Calculated properties

When FeAg (R-3m, no. 166) (-0.8% isotropic strain within the (10-10) plane) is calculated with WC, the magnetic moment is 1.4 μ_B/atom.
We ran GGA-PBE on cubic perovskite TlNiF$_{3}$ (Pm-3m, no. 221) and found that its magnetic moment is 0.0 μ_B/atom. In experiments on TlNiF3 (6H, P63/mmc), the saturation moment per atom is 0.084 μB (77 K).
When beta-manganese(IV) oxide (applied [100]–[001] shear of +6.75%) is calculated with GGA-PBEsol, the magnetic moment is 0.0 μ_B/atom.
When MnMoN$_{2}$ (P-6m2, no. 187) (P = 12 GPa) is calculated with HSEsol, the magnetic moment is 0.0 μ_B/atom.
When TiReFeIr (P4mm, no. 99) (fixed TiReFeCo cell) is calculated with DFT-LDA, the magnetic moment is 0.3 μ_B/atom.
When La$_{3}$Ni$_{8}$B$_{6}$ (Fmmm, no. 69) is calculated with GGA-PBE, the magnetic moment is 0.0 μ_B/atom.
We ran GGA-PBE on Pd$_{3}$VCrBi$_{4}$ (P6$_{3}$/mmc, no. 194) and found that its magnetic moment is 0.0 μ_B/atom.
We ran PBEsol+U on NdMn$_{2}$Si$_{2}$ (I4/mmm, no. 139) (ε = +2.25% along [110], all other strain components zero) and found that its magnetic moment is 1.3 μ_B/atom. Experiment gives unstrained NdMn2Si2 (ThCr2Si2 type, I4/mmm) a saturation moment per atom of 1.03 μB (powder, 4.2 K, at 20 kOe, Faraday method).
When VSn$_{3}$S$_{7}$Se (P3m1, no. 156) (-1% isotropic strain within the (0001) plane) is calculated with DFT-LDA, the magnetic moment is 0.1 μ_B/atom.
When Ca$_{2}$TiMnO$_{6}$ (P4/mmm, no. 123) is calculated with r2SCAN meta-GGA (remark: not the ground state), the magnetic moment is 0.3 μ_B/atom.
When bismuth iron oxide (BiFeO$_{3}$) (R3c, no. 161) ((0001)-plane biaxial strain: -1.5%, cell clamped out of plane) is calculated with DFT-LDA (remark: not the ground state), the magnetic moment is 0.6 μ_B/atom. Measurements on BiFeO3 (perovskite) find a saturation moment per atom of 0.01 μB (in a saturating field, 5 K, weak ferromagnetism of canted antiferromagnet, epitaxial film, SQUID magnetometry).
When CsTiICl2 (P4/mmm) (-1.5% uniaxial strain along [100]) is calculated with LDA (VWN), the magnetic moment is 0.4 μ_B/atom.
When Sr$_{3}$Fe$_{2}$WO$_{9}$ (P6$_{3}$/mmc, no. 194) is calculated with PBE+U, the magnetic moment is 0.0 μ_B/atom.
When Sc3Fe2O7 (Cm) is calculated with PBE+U, the magnetic moment is 0.0 μ_B/atom.
When chromium thiobromide (CrSBr) (Pmmn, no. 59) (P = 6 GPa) is calculated with DFT-LDA, the magnetic moment is 1.0 μ_B/atom. Measurements on CrSBr (orthorhombic layered van der Waals, Pmmn) at ambient pressure find a saturation moment per atom of 0.9167 μB (single crystal, in a saturating field, magnetization).
When CoZrN$_{2}$Cl (F222, no. 22) is calculated with GGA-PBEsol, the magnetic moment is 0.0 μ_B/atom.
When ordered Cd$_{0.5}$Zn$_{0.5}$MnSe$_{2}$ (Pm, no. 6) (-1.5% isotropic strain within the (100) plane) is calculated with GGA-PBE, the magnetic moment is 0.0 μ_B/atom.
When ordered VS$_{1.5}$Se$_{0.5}$ (P3m1, no. 156) (fixed Sn$_{2}$S$_{3}$Se cell) is calculated with PBE+D3(BJ), the magnetic moment is 0.4 μ_B/atom.
When TiTaCo$_{6}$ (P4/mmm, no. 123) ((100)-plane biaxial strain: +4.5%, cell clamped out of plane) is calculated with GGA-PBE, the magnetic moment is 0.6 μ_B/atom.
We ran r2SCAN meta-GGA on SrMn$_{2}$As$_{2}$ (P-3m1, no. 164) (-1% isotropic strain within the (0001) plane) (remark: not the ground state) and found that its magnetic moment is 1.3 μ_B/atom.
We ran GGA-PBEsol on FePtPd$_{2}$Ni$_{4}$ (Pmm2, no. 25) (+0.5% isotropic strain within the (010) plane) and found that its magnetic moment is 0.8 μ_B/atom.
When Mn$_{3}$Co$_{3}$Sn$_{2}$ (P4mm, no. 99) (uniaxial strain ε = +2.25% along [100]) is calculated with GGA-PBEsol (remark: not the ground state), the magnetic moment is 1.4 μ_B/atom.
When V$_{3}$Sb$_{2}$Se$_{3}$ (P-62m, no. 189) (uniaxial strain ε = +2.4% along [0001]) is calculated with DFT-LDA, the magnetic moment is 0.4 μ_B/atom.
We ran RPBE on ordered MnZr$_{0.5}$Ti$_{0.5}$O$_{3}$ (R3, no. 146) ((0001)-plane biaxial strain: +3.6%, cell clamped out of plane) (remark: not the ground state) and found that its magnetic moment is 1.0 μ_B/atom.
We ran GGA-PBE on IrCo (R-3m, no. 166) ((0001)-plane biaxial strain: -2.25%, cell clamped out of plane) (remark: not the ground state) and found that its magnetic moment is 0.8 μ_B/atom.
When Mn$_{2}$ZnS$_{3}$ (C2/m, no. 12) (C2/m ordering) is calculated with optB88-vdW (remark: not the ground state), the magnetic moment is 1.5 μ_B/atom.
When EuNi$_{2}$As$_{2}$ (I4/mmm, no. 139) is calculated with r2SCAN meta-GGA, the magnetic moment is 1.4 μ_B/atom.
We ran GGA-PBEsol on CoNiCu (Imm2, no. 44) (applied [010]–[100] shear of +1.2%) and found that its magnetic moment is 0.8 μ_B/atom.
We ran GGA-PBEsol on Ca$_{3}$Mg$_{3}$Gd$_{2}$ (R-3m, no. 166) and found that its magnetic moment is 2.0 μ_B/atom.
We ran GGA-PBE on NiO (Fm-3m) (-2% biaxial strain in the (110) plane) and found that its magnetic moment is 0.9 μ_B/atom.
We ran GGA-PBEsol on Fe$_{2}$Co$_{2}$Ni (R3m, no. 160) and found that its magnetic moment is 1.7 μ_B/atom.
We ran PBE+U on hetaerolite (zinc manganese oxide) (remark: not the ground state) and found that its magnetic moment is 1.1 μ_B/atom.